Calculated properties

ordered ZnSe₀.₇₅Te₀.₂₅ (I4̄2m, #121), neutral Zn-on-Te antisite, calculated in a cell of 32 atoms
functional: PBEsol
remark: doubtful: the moment doesn't fit the electron count, so bands are partly filled on this k-mesh
calculated largest eigenvalue gap in the neighborhood of the Fermi level: 0.715 eV
calculated E_gap (HOMO-LUMO): 0.000 eV

ZnO2 (Pa-3), Mg substituting for Zn, 25% Mg
functional: evGW@r2SCAN
calculated largest eigenvalue gap in the neighborhood of the Fermi level: 6.805 eV
calculated E_gap (HOMO-LUMO): 6.805 eV
experiment: ZnO2 (Pa-3): band gap 4.6 eV (nanostructure, optical absorption)

LaCoN3 (P-1)
functional: mBEEF
calculated largest eigenvalue gap in the neighborhood of the Fermi level: 0.668 eV
calculated E_gap (HOMO-LUMO): 0.668 eV

Sn₂BiTaO₆ (R3, #146)
functional: evGW0@r2SCAN
calculated largest eigenvalue gap in the neighborhood of the Fermi level: 3.496 eV
calculated E_gap (HOMO-LUMO): 3.496 eV